Computed values

Hf2ZrTi2O10 in R3m | vdW-DF (remark: doubtful: it includes the strain energy of another functional's geometry) | formation energy: -3.3 eV/atom
stishovite (SiO2) in P42/mnm, +2.25% shear strain between [110] and [001] | DFT-r2SCAN | computed VBM–CBM gap: 6.0 eV [experiment: unstrained SiO2 (P42/mnm): optical gap = 8.75 eV (single crystal, 290 K, optical absorption threshold)]
VSnTe4 in P2/m | rev-vdW-DF2 (remark: doubtful: it includes the strain energy of another functional's geometry) | formation energy: -0.2 eV/atom
Sc2TaNbO8 in P2, +6.75% shear strain between [010] and [100] | DFT-HSE06 | computed VBM–CBM gap: 5.3 eV
cadmium mercury telluride CdHg₄Te₅ in Imm2 | DFT (LDA) | formation energy: -0.2 eV/atom
molybdenum iron nitride Mo₃Fe₃N in Fd3̄m, -3% uniaxial strain along [110] | DFT-PBE (remark: not the ground state; doubtful) | ρ_calc: 9.411 g/cm3 | mean nearest-neighbor separation: 2.204 Å | minimum first-shell distance around Mo: 2.081 Å | maximum distance from Mo to its first-shell neighbors: 2.131 Å | mean ε_trans: 1.241 %
intermetallic NbW₃Mo₂ in Amm2, +0.75% uniaxial strain along [010] | DFT-PBEsol | near-Fermi-level density of states (DOS, window half-width ≈ 0.2 eV): 0.446 states/eV per atom | strain-induced change in total energy: 0.850 meV per atom | stress along the uniaxial loading direction (positive for tension): 2.482 GPa
Al₄TeSe₂S in P3m1 | SCAN | computed min. direct gap: 1.834 eV
Zn₂SSe in R3m | DFT (LDA) | atomic volume: 20 Å^3/atom
lanthanum scandium aluminum oxide LaScAl₂O₆ in P4/mmm, at 20 GPa | DFT-PBE | unit-cell parameter a: 3.638 Å | c-axis length: 7.253 Å | ρ_calc: 5.776 g/cm3 | mean nearest-neighbor separation: 1.950 Å | minimum first-shell distance around O: 1.760 Å | maximum distance from O to its first-shell neighbors: 1.866 Å
TiVCN in R3m | PET-OMAD-S (machine-learned potential) | formation energy: -1.2 eV/atom
intermetallic MnFe₄Pt₂Ni₃ in Pm, -0.5% uniaxial strain along [010] | DFT-PBE | net magnetic moment μ: 1.7 μ_B/atom
Cu₂NF in P4̄m2, at 5 GPa | r²SCAN+rVV10 | computed VBM–CBM gap: 0.0 eV
bcc indium, +1% uniaxial strain along [111] | DFT-PBE | atomic volume: 27 Å^3/atom [experiment: unstrained In (I4/mmm): volume = 25.49 Å³/atom (diffraction)]
SiGeO4 in I41md | revTPSS | electron effective mass: 0.34 mₑ
hafnium titanium oxide HfTi₃O₈ in Immm, +2.4% biaxial strain in the (001) plane | GFN1-xTB (tight binding) (remark: doubtful) | electron effective mass: 1.44 mₑ
GeSi3C3Sn in Cm, +1% biaxial strain in the (100) plane | PET-OMat-S (machine-learned potential) | atomic volume: 14 Å^3/atom
intermetallic TiNiCuGa in P4mm | DFT-PBE | ρ_calc: 7.232 g/cm3 | mean nearest-neighbor separation: 2.574 Å | unit-cell parameter a: 3.110 Å | c-axis length: 5.694 Å | mean Ga-site bond distance (CN = 14): 2.810 Å
HfZrSn2S8 in Pm, +2% biaxial strain in the (001) plane, other dimensions held | HSE06+D3(BJ)-ATM | computed min. direct gap: 1.972 eV
lead zirconium ruthenium oxide Pb₂ZrRuO₆ in P4/mmm | MACE-MPA-0 (machine-learned potential) (remark: without LO-TO splitting) | maximum zone-center phonon frequency (no LO-TO splitting): 694 cm⁻¹
InGaSeTe in Cm | PET-OMAD-S+D3(BJ) (machine-learned potential) | formation energy: -0.3 eV/atom
GeSb₂O₆ in P3̄1m | DFT-PBEsol | minimum optical phonon frequency ω_min at the Γ point (imaginary modes negative): 56.34 cm⁻¹ | ⟨ε∞⟩: 5.315 | n∞ (orientational average): 2.305
intermetallic Nb₂W₅ in C2/m, +2% uniaxial strain along [100], other dimensions held | DFT-PBEsol | mean nearest-neighbor separation: 2.751 Å | minimum first-shell distance around Nb: 2.753 Å | maximum distance from Nb to its first-shell neighbors: 2.822 Å
hafnium zirconium titanium oxide HfZr₂TiO₈ in Cm, -2.4% uniaxial strain along [100] | SevenNet-0 (machine-learned potential) | atomic volume: 14 Å^3/atom
SrLaGaO₄ (strontium lanthanum gallate) in I4mm, +1.5% biaxial strain in the (110) plane | DFT-PBEsol | unit-cell parameter a: 3.846 Å | c-axis length: 12.67 Å | ρ_calc: 6.386 g/cm3 | mean nearest-neighbor separation: 2.123 Å | minimum first-shell distance around La: 2.404 Å | maximum distance from La to its first-shell neighbors: 2.774 Å [experiment: unstrained SrLaGaO4 (K2NiF4 type, I4/mmm): density = 6.388 g/cm³]
alpha2-trititanium aluminide, -2.25% biaxial strain in the (0001) plane, other dimensions held | DFT-r2SCAN | strain-induced change in total energy: 17.55 meV per atom | mean in-plane normal stress in the tension-positive convention: -7.178 GPa
yttrium scandium indium nitride YSc₄InN₆ in P4mm | MACE-MPA-0 (machine-learned potential) | minimum optical phonon frequency ω_min at the Γ point (imaginary modes negative): 98.31 cm⁻¹
corundum-type gallium oxide | DFT-PBE | computed min. direct gap: 3.000 eV [experiment: smallest direct gap = 5.32 eV (corundum)]
zincblende zinc telluride, -4.5% uniaxial strain along [110], other dimensions held | PBE0 | computed min. direct gap: 2.600 eV [experiment: unstrained ZnTe (F-43m): band gap = 2.26 eV (298 K)]
hafnium platinum selenide HfPtSe₄ in P2/m, -2% biaxial strain in the (100) plane | PET-OMat-S+D3(BJ) (machine-learned potential) | atomic volume: 22 Å^3/atom
GaBP2 in R3m | PBE0@PBE | computed min. direct gap: 2.628 eV
Au7Ag3Sn2Bi3 in P3m1 | rev-vdW-DF2 | computed VBM–CBM gap: 0.0 eV